Calculated properties

GAM predicts that CoPt3Ni2Cu2Al8 (space group I4mm) (remark: doubtful: it includes the strain energy of another functional's geometry) has a mixing energy relative to Co2NiCuAl4 and Pt2NiCuAl4 in the P4mm structure of 8.325 meV per atom.
DFT (r2SCAN) gives KBaSb (space group P63/mmc) a volume per atom of 39 Å³/atom.
DFT-PBEsol predicts that Sr6S5Se (space group C2/m) has a volume per atom of 27 Å³/atom.
r2SCAN-L gives V_W^{0} (next to 1 S and 5 Se) in TaW3S3Se5 (space group Pm) (supercell size: 24 atoms, reference: pure elements) (remark: doubtful: it includes the strain energy of another functional's geometry) an E_form of 4.4 eV.
DFT (r2SCAN) predicts that Co2AsPS2 (space group Pm) has a mixing energy relative to CoPS and CoAsS in the Pmn21 structure of 10.71 meV per atom.
DFT (r2SCAN) predicts that Sb substituting for C in trigonal silver fulminate (AgNCO) (space group R-3) (1 in 6) has a ΔE_sub of 0.8 eV.
r2SCAN+SOC predicts that a neutral Zr vacancy (site 3 of 3) in HfZr5C5 (space group P-1) (33-atom cell) has a mean density of states in a window of roughly ±0.4 eV centred on E_F of 0.269 states/eV per atom.
LDA (VWN) gives Sc2IrNi3 (space group R-3m) a mean density of states in a window of roughly ±0.4 eV centred on E_F of 0.900 states/eV per atom.
DFT-PBEsol gives V_La^{0} in LaZn3N3 (space group P63/mmc) (supercell size: 42 atoms, reference: pure elements) (remark: doubtful) an E_form of 6.5 eV.
DFT-PBEsol predicts that CaLaRh2Sn4 (space group P-1) has a mean density of states in a window of roughly ±0.4 eV centred on E_F of 0.422 states/eV per atom, a frequency of the highest optical mode at Γ in the computed cell of 190.2 cm-1 and a mixing energy relative to CaRhSn2 and LaRhSn2 in the Cmcm structure of 0.573 meV per atom.
DFT-PBEsol predicts that BaIn6AlGa (space group P4mm) has a mean density of states in a window of roughly ±0.4 eV centred on E_F of 0.481 states/eV per atom and a frequency of the highest optical mode at Γ in the computed cell of 270.4 cm-1.
DFT-PBEsol predicts that the (110) HgGeSb2 surface (space group I-42d) (6.7-Å-thick slab) has a mean density of states in a window of roughly ±0.2 eV centred on E_F of 0.226 states/eV per atom.
DFT (r2SCAN) predicts that Ca_Sc in rhombohedral ScCuO2 (1/7 substitution) has a calculated widest DOS gap near the Fermi level E_F of 2.720 eV and a calculated gap between the highest occupied and lowest unoccupied levels of 0.000 eV. In experiments on undoped ScCuO2 (3-layer polytype, R-3m), the optical gap is 3.88 eV (powder, UV-vis absorption spectra).
r2SCAN+SOC gives the (010) TiAu2Zn2 surface (space group Cmcm) (8.6-Å-thick slab) a mean density of states in a window of roughly ±0.2 eV centred on E_F of 0.627 states/eV per atom.
DFT-PBEsol gives the (0001) surface of TiZn3 (space group P63/mmc) (4.3 Å film) a mean density of states in a window of roughly ±0.2 eV centred on E_F of 0.788 states/eV per atom.
DFT-PBEsol gives the (010) SrCa5S6 surface (space group C2/m) (6.0-Å-thick slab) an electron affinity (EA) of 2.7 eV.
DFT (r2SCAN) predicts that the (001) Sn5SSe4 surface (space group I4/mmm) (14.8-Å-thick slab) has an ionization potential (IP) of 3.9 eV.
hybrid DFT (HSE06) gives the (010) surface of CsRbPb2Bi2 (space group Imm2) (10.5 Å film) a calculated band gap of 0.8 eV.
DFT-PBEsol predicts that a neutral Sb vacancy in LaYSbTe (space group R3m) (28-atom cell, from the pure elements) has an E_form of 3.5 eV.
vdW-DF-cx predicts that V_La^{0} (site 2 of 2) in La3Rh9P2 (space group P-3m1) (supercell size: 28 atoms, reference: pure elements) (remark: doubtful: it includes the strain energy of another functional's geometry) has an E_form of 6.5 eV.
optB88-vdW gives TaW3S7Te (space group P3m1) a mean density of states in a window of roughly ±0.4 eV centred on E_F of 0.214 states/eV per atom.
DFT (r2SCAN) gives the (100) WCo2Pt surface (space group I-4m2) (3.7-Å-thick slab) an E_vac − E_F of 4.8 eV.
HISS gives the (001) face of AlP (aluminum monophosphide) (space group P42/mnm) (15.6-Å-thick slab) an ionization potential (IP) of 6.3 eV.
DFT-PBEsol gives CrPd3 (space group Pm-3m) a magnetic moment of 0.7 Bohr magnetons per atom.
DFT (r2SCAN) gives CsCl-type ScPd a mean density of states in a window of roughly ±0.4 eV centred on E_F of 0.635 states/eV per atom.
DFT-PBEsol predicts that the (100) HfTiN2 surface (space group C2/m) (13.9-Å-thick slab) has a mean density of states in a window of roughly ±0.2 eV centred on E_F of 0.438 states/eV per atom.
DD-RSH-CAM+SOC gives Nb2Tl5S4Br9 (space group Immm) a calculated widest DOS gap near the Fermi level E_F of 3.360 eV and a calculated gap between the highest occupied and lowest unoccupied levels of 3.360 eV.
PBEsol+D3(BJ) predicts that a sheet of Sn3GeSSe7 (space group Cm) (1 layer) (remark: doubtful) has an electron affinity (EA) of 5.2 eV.
r2SCAN+D3(BJ)+SOC predicts that Ca2Pd6Sb (space group C2/m) (remark: doubtful: it includes the strain energy of another functional's geometry) has a formation energy of -0.6 eV/atom.
mBEEF gives Ca2Cu4GaSi3 (space group P-4m2) a mean density of states in a window of roughly ±0.4 eV centred on E_F of 0.386 states/eV per atom.
AM05 gives Sr2PAt (space group R-3m) a calculated band gap of 1.7 eV.
GFN1-xTB (tight binding) gives NbWS3Se (space group P1) a volume per atom of 17 Å³/atom.